First-principles data

[r²SCAN] EuRu4Sb12 (Im-3): unit-cell edge length a = 9.341 Å; vs experiment: a = 9.282 Å (X-ray diffraction)
[GGA-PBE] CdI2-type TiCl2: Ti spin magnetic moment ms = 1.20 Bohr magnetons
[LAK] BaV6O11 (No. 194): magnetization M = 0.56 μB/atom
[SCAN] weissbergite (TlSbS2) (No. 2): E_f = -0.36 eV per atom
[r2SCAN+D4] BaAl4Se7 (Pc): unit-cell edge length a = 7.659 Å, unit-cell parameter b = 6.535 Å, c-axis lattice parameter = 14.735 Å, angle between the a and c axes = 121.13 °
[r2SCANh] layered Cs3Sb2I9, after r2SCAN+rVV10 structural relaxation: calculated band gap = 1.93 eV; vs experiment: band gap = 2.04 eV (2D layered, approximate)
[r²SCAN] rock salt TbN: elastic stiffness c33 = 344 GPa
[rev-vdW-DF2] NbCo3 (P63mc): magnetization M = 0.47 μB/atom; vs experiment: NbCo3 (C15, Fd-3m): saturation moment per atom = 0.128 μB